crystal, symmetry, theory, result, experimental value
γ-Ag2WO4, -, HSE06, calculated lowest direct bandgap 3.36 eV; mass per unit volume 7.33 g/cm3; signed distance to the hull of all other phases (positive above) 7 meV/atom, "band gap = 3.21 eV (powder, diffuse reflectance); Ag2WO4 (high-temperature, Pnn2): density = 7.88 g/cm³"
ZnTeO4, P21/c, HSE06, calculated lowest direct bandgap 2.51 eV, -